Calculated properties

compound	symmetry	system	lab value	method	remark	result
cubic CdO	Fm-3m	+1.2% (001) biaxial strain	unstrained CdO (Fm-3m): volume = 12.94 Å³/atom (diffraction)	HISS	-	cell volume per atom 13.0 Å³ per atom
tetragonal ordered Ba0.5Ca0.5WO4	I-4	-	-	HSE12s	-	calculated E_g 5.95 eV
triclinic ordered CuAlSTe0.5Se0.5	P1	-	-	SevenNet-0 (machine-learned potential)	-	cell volume per atom 21.7 Å³ per atom
Ti4V2CN	P-3m1	-	-	AM05	-	density of states within about 0.2 eV of the Fermi energy 1.170 states/eV per atom
orthorhombic BaAg2GaSn	Imm2	-	-	r2SCAN	-	density of states within about 0.2 eV of the Fermi energy 0.398 states/eV per atom; intraband plasma frequency ω_p (isotropic average) 4.174 eV; direction-averaged ρλ 23.24 10⁻¹⁶ Ω m²
cristobalite-type PNO	I2_12_12_1	-1.6% axial strain in the [100] direction	-	r2SCAN+D4	-	static ε_r 6.0
tetragonal Ba2CdWO6	I4/m	external pressure of 2 GPa	-	N12-SX	-	cell volume per atom 14.6 Å³ per atom
triclinic MnV2S4	P-1	-	-	PBEsol+DMFT	not the ground state	maximum long-time d-shell magnetic moment in the paramagnetic phase 3.823 μ_B; maximum short-time (τ = 0) d-shell moment 3.991 μ_B
triclinic HfNb3PdIn	P1	-	-	PBEsol	-	cell volume per atom 17.9 Å³ per atom
marcasite-type RuN2	-	external pressure of 9 GPa	-	HSE06	-	cell volume per atom 8.6 Å³ per atom
trigonal CaSc2Te3	P-3m1	cell parameters taken from CaY2Te3	-	vdW-DF-C09	-	density of states within about 0.2 eV of the Fermi energy 0.498 states/eV per atom
rhombohedral Ti3Mo3IrCu	R3	-	-	PBEsol	-	formation enthalpy -0.28 eV per atom
tetragonal ordered Mg0.5Cd0.5PbSb2	I-4	-	-	PBEsol	without LO-TO splitting	highest-frequency Γ mode without LO–TO splitting 253 1/cm
monoclinic Sn2TiSe4Te2	C2/m	-	-	r2SCAN+D3(BJ)-ATM+SOC	-	cell volume per atom 26.9 Å³ per atom
orthorhombic MnNi5	Cmmm	shear strain of +1.12% between the [100] and [010] directions	-	HISS	-	density of states within about 0.2 eV of the Fermi energy 0.250 states/eV per atom; near-E_F spin polarization -10.40 %; largest local magnetic moment (spin contribution) 4.309 μ_B
monoclinic SnPb5S2Te4	Cm	-	-	TASK	-	hole conductivity effective mass (directional harmonic mean) 0.205 mₑ